Calculated properties

HgCu2SbSe2S2 (Cm, monoclinic) (periodic 2/2 multilayer) was studied in HSE (remark: doubtful: it includes the strain energy of another functional's geometry), where its heat of formation equals -0.20 eV atom⁻¹.
LaFeO3 (Pm-3m, cubic) was studied in GGA-PBEsol, where its heat of formation equals -2.50 eV atom⁻¹. Measurements on LaFeO3 (Pnma) find a formation enthalpy of -1351 kJ/mol, or -2.801 eV/atom (compiled experimental thermochemistry).